With DFT-HSE06, we obtain for CsRb2Ag3As2 (R-3m) a computed band gap of 1.8 eV. With DFT-HSE06, we obtain for CdAlF5 (Immm) a computed band gap of 7.2 eV. Calculations on AgMgAuO4 (Imma) with DFT-r2SCAN yield a computed band gap of 0.8 eV. With DD-r2SCANH, we obtain for CaSc2S4 (Cmcm) a computed band gap of 2.0 eV. Calculations on Ga4(NH3)(NH2)Cl9 (P1) with r2SCAN+D4 yield a computed band gap of 4.5 eV. Calculations on BaTaO2N (Ima2) (start: r²SCAN) with GW (G0W0@r2SCAN) yield a computed band gap of 2.5 eV. When BaTaO2N (perovskite, Pm-3m) is measured, the optical gap is 1.9 eV (powder, from absorption onset wavelength, diffuse reflectance). Calculations on Th2MoC2 (I4/mmm) with DFT-r2SCAN yield a computed band gap of 0.0 eV. Calculations on BaAgP (P63/mmc) with BEEF-vdW yield a computed band gap of 0.4 eV. Calculations on Ba2H3I (P-3m1) with DFT-HSE06 yield a computed band gap of 3.1 eV. With DFT-r2SCAN, we obtain for Sr3Hg3Pb2Bi (P3m1) a computed band gap of 0.0 eV. With DFT-HSE06, we obtain for CaBr2Cl4 (P2/m) a computed band gap of 2.5 eV. Calculations on LiSrSb (Pnma) with DFT-HSE06 yield a computed band gap of 1.2 eV. With r2SCAN+rVV10, we obtain for NaBiF6 (R-3) a computed band gap of 3.9 eV. Calculations on La2Ge2NH (Amm2) with DFT-r2SCAN yield a computed band gap of 0.0 eV. With DFT-HSE06, we obtain for KCa(CO3)F (P-6m2) a computed band gap of 6.2 eV. With DFT-r2SCAN, we obtain for AgS (P63/mmc) a computed band gap of 0.0 eV. With DFT-HSE06, we obtain for Na2NiP2 (Cmcm) a computed band gap of 1.0 eV. With r2SCAN+rVV10, we obtain for TlFeS2 (I-4m2) a computed band gap of 0.7 eV. With DFT-HSE06, we obtain for Sr9MgSi10P20 (I-4) a computed band gap of 1.7 eV. With DFT-r2SCAN, we obtain for La4As3 (I-43d) a computed band gap of 0.0 eV. Experimentally, it has a band gap of 0 eV (anti-Th3P4 type, a metal, no gap). With DFT-HSE06, we obtain for Na2LiSbSe3 (Pna21) a computed band gap of 2.9 eV. Calculations on Tl2BaSrF6 (P4mm) with DFT-HSE06 yield a computed band gap of 5.0 eV. With DFT-HSE06, we obtain for YGaTeO6 (P312) a computed band gap of 5.2 eV. Calculations on monoclinic NaSbS2 (C2/c) with vdW-DF-cx yield a computed band gap of 0.6 eV. Experiment gives it a band gap of 1.73 eV (monoclinic, powder, 300 K, UV-Vis diffuse reflectance). Calculations on AgC4N3 (P21/m) with r2SCAN+D4 yield a computed band gap of 2.6 eV. With GW (G0W0@r2SCAN), we obtain for Mg2BeP2 (P3m1) (start: r²SCAN) a computed band gap of 1.8 eV. Calculations on Lu2CI2 (P-3m1) with r2SCAN+rVV10 yield a computed band gap of 0.6 eV. Calculations on columbite MgNb2O6 with DFT-HSE06 yield a computed band gap of 5.2 eV. In the lab, it shows an optical gap of 4.2 eV (single crystal, 15 K, optical absorption edge). With DFT-HSE06, we obtain for AgBiP2S6 (P312) a computed band gap of 2.7 eV. In experiments on AgBiP2S6 (P-1), the band gap is 1.7 eV (powder, 295 K, diffuse reflectance). Calculations on GaGeTe (R-3m) with DFT-HSE06 yield a computed band gap of 0.9 eV. Calculations on Pb3V4O13 (P3) with DFT-HSE06 yield a computed band gap of 3.3 eV. With HSE06+D3, we obtain for ZrSe2 (P-3m1) a computed band gap of 0.5 eV. As measured, ZrSe2 (P-3m1) has a band gap of 1.18 eV.